formula & space group & system & functional & remark & result & measured \\
\hline
NiSO4·H2O & C2/c, #15 & - & DFT-HSE06 & - & incompressibility 64 GPa & bulk modulus 60 GPa (monoclinic kieserite type (alpha), high-pressure crystallography) \\
GdPd3 & Pm-3m & - & HSEsol & - & m_spin(Gd) 7.02 μB & - \\
Cd4As2Br3 & Pa-3, #205 & - & r2SCAN0 & - & calculated band-gap energy 2.8 eV & - \\
rock-salt NaH & - & - & RPBE & - & V/N 15 Å^3/atom & volume 14.53 Å³/atom (diffraction) \\
claudetite (As2O3) & P21/c, #14 & cell and ions relaxed in r2SCAN+rVV10 & B3LYP & it relaxed far from the starting structure & calculated band-gap energy 5.5 eV & band gap 4.0 eV (monoclinic) \\
CaWO4 & I41/a & - & r2SCAN0 & - & optical dielectric constant 3.33 & electronic permittivity 3.75 (scheelite, along c) \\
BaIrO3 & Pm-3m, #221 & - & revPBE+D3 & - & m_spin(Ir) 0.00 μB & - \\
NbN & Fm-3m, #225 & - & DFT (LDA) & - & incompressibility 353 GPa & bulk modulus 348 GPa \\
Ba3Sr2Ti5O15 & C2/m, #12 & - & DFT-PBE & - & optical dielectric constant 6.55 & - \\
Co2MnGe & Fm-3m & - & LAK & - & V/N 12 Å^3/atom & - \\
SmPd2Al3 & P6/mmm, #191 & - & rev-vdW-DF2 & - & P-wave velocity 5.37 km s⁻¹; speed of sound (shear) 2.99 km s⁻¹; Debye temperature 379 K & - \\
δ-AuSn & P63/mmc, #194 & - & vdW-DF-cx & - & enthalpy of formation -0.2 eV atom⁻¹ & formation enthalpy -30.5 kJ/mol, or -0.158 eV per atom (at 273 K, by metal solution calorimetry) \\
Li3NiCoMnO6 & C2, #5 & - & r2SCAN+U & - & V/N 8 Å^3/atom & - \\
skutterudite IrAs3 & - & - & OFR2 & - & shear modulus of a randomly oriented polycrystal 93.4 GPa; aggregate Young's modulus 232 GPa; polycrystalline Poisson's ratio ν 0.241; elastic tensor component C11 286 GPa; elastic tensor component C12 80.3 GPa; elastic tensor component C13 80.3 GPa & - \\
Ga4SnSe7 & Pc, #7 & - & HSE06+D3 & D3 may have made this false & V/N 26 Å^3/atom & volume 26.25 Å³/atom (293 K, diffraction) \\
FeGe(OH)6 & P1, #1 & - & r2SCAN+U & - & V/N 8 Å^3/atom & - \\